First-principles data

N12 gives tetragonal AgCuIn2S4 (space group I-42m, #121) an elastic tensor component C13 of 55.74 GPa, an elastic tensor component C33 of 81.76 GPa, an elastic tensor component C44 of 31.97 GPa, an optical transition energy (median) of 4.511 eV, a Poisson's ratio (Voigt–Reuss–Hill average) of 0.343 and a longitudinal sound velocity v_l (polycrystalline) of 4.431 km/s.

DFT-r2SCAN predicts that orthorhombic LaOTe (space group Cmce, #64) has an atomic volume of 24 Å3/atom.

DFT-r2SCAN gives Ta5WCo4 (space group P4/mmm) (on the lattice of Ta5WMo4) a total magnetic moment per atom of 0.7 μB per atom.

DFT-PBEsol predicts that Ba3SrCu4O8 (space group Cm) (+2% biaxial strain in the (010) plane) has an atomic volume of 16 Å3/atom.

DFT-HSE06 gives trigonal B2F2O3Sn (space group P31m, #157) an elastic tensor component C33 of 50.66 GPa, an elastic tensor component C44 of 24.74 GPa, a Poisson's ratio (Voigt–Reuss–Hill average) of 0.208, a longitudinal sound velocity v_l (polycrystalline) of 5.325 km/s, a speed of sound (shear waves, polycrystal) of 3.235 km/s and a θ_D from the mean sound velocity of 481.8 K.

r²SCAN+rVV10 predicts that monoclinic C4H9N7 (space group P21/m, #11) (under 8 GPa) has an electron band mass of 2.24 m₀.

MACE-MPA-0 (machine-learned potential) predicts that CaMg2MnSe4 (space group Fmmm) has an atomic volume of 22 Å3/atom.

When unstrained ScVO4 (I41/amd) is measured, the volume is 11.79 Å³/atom (296 K, diffraction). DFT-PBEsol predicts that zircon-type scandium vanadate (space group I41/amd, #141) ((110) biaxial strain, ε = +3%) has an atomic volume of 12 Å3/atom.

GW (G0W0@r²SCAN) gives orthorhombic Pb2S2SeZn (space group Cmc21, #36) a calculated lowest direct bandgap of 2.124 eV.

In experiments on unstrained Ti (P63/mmc), the volume is 17.64 Å³/atom (diffraction). DFT-r2SCAN predicts that Ti (space group P6/mmm) (+0.5% uniaxial strain along [0001]) has an atomic volume of 17 Å3/atom.

DSH predicts that rhombohedral AsF6In (space group R-3, #148) has a calculated lowest direct bandgap of 7.206 eV.

PET-OMat-S (machine-learned potential) predicts that trigonal Al6Eu2Ge6Y (space group P-31m, #162) has an atomic volume of 22 Å3/atom.